Computed values

| Formula | Space group | Case | Method | Remark | Result | experimental value |
|---|---|---|---|---|---|---|
| ordered GaP0.875As0.125 | Cm, no. 8 | - | PET-OMAD-S (machine-learned potential) | - | ΔHf -0.26 eV per atom | - |
| ordered InAs0.5Sb0.5 | P3m1, no. 156 | - | PET-OMAD-S (machine-learned potential) | without LO-TO splitting | top zone-centre optical mode 198 cm-1 | - |
| Na3MnCPO7 | P21/m | +1.6% uniaxial strain along [010] | mBJ | - | total magnetic moment per atom 0.38 μ_B/atom | - |
| BaAl2ZrO6 | P21/m | at 6 GPa | DFT-LDA | - | conduction-band effective mass 0.64 m_0 | - |
| lutetium oxide Lu2O3 | P-3m1, no. 164 | keeping the La2O3 lattice | GGA-PBEsol | - | directionally averaged hole effective mass (harmonic mean) 0.896 m_0 | - |
| GaAlNAs | P3m1, no. 156 | - | r²SCAN | doubtful | electronic density of states near the Fermi level (within about 0.2 eV) 0.118 states/eV per atom | - |
| potassium tantalum niobium oxide K2TaNbO6 | P4/mmm, no. 123 | - | WC | - | ΔHf -2.79 eV per atom | - |
| ScTaO4 | Pnc2 | - | r²SCAN+rVV10 | without LO-TO splitting | top zone-centre optical mode 862 cm-1 | - |
| lithium gallium sulfide LiGaS2 | R3m, no. 160 | - | HSE06@PBE | - | calculated energy band gap 1.71 eV | LiGaS2 (Pna21): band gap = 4.15 eV |
| ScV2N2Cl | P-6m2 | - | SCAN | - | ΔHf -1.22 eV per atom | - |
| strontium zirconium lead oxide Sr2ZrPbO6 | P4/mmm, no. 123 | - | GGA-PBEsol | doubtful: it includes the strain energy of another functional's geometry | ΔHf -2.53 eV per atom | - |
| ordered Ta0.5Nb0.5P | Imm2, no. 44 | - | DFT-LDA | - | average volume per atom 15.4 Å^3/atom | - |
| NaLaHfTiO6 | F-43m, no. 216 | - | GGA-PBE | - | average volume per atom 12.9 Å^3/atom | - |
| barium strontium titanium oxide BaSrTi2O6 | Pm, no. 6 | (100)-plane biaxial strain: +0.8% | rigid-ion Morse (force field) | - | average volume per atom 12.5 Å^3/atom | - |
| In | Im-3m, no. 229 | - | GGA-PBE | - | average volume per atom 27.7 Å^3/atom | In (I4/mmm): volume = 25.49 Å³/atom (diffraction) |
| HfZrNi2Sn2 | R3m | -2% uniaxial strain along [0001] | DFT-LDA | - | directionally averaged hole effective mass (harmonic mean) 0.568 m_0; total energy per atom referenced to zero strain 4.782 meV per atom; σ (uniaxial, tension positive) -4.188 GPa | - |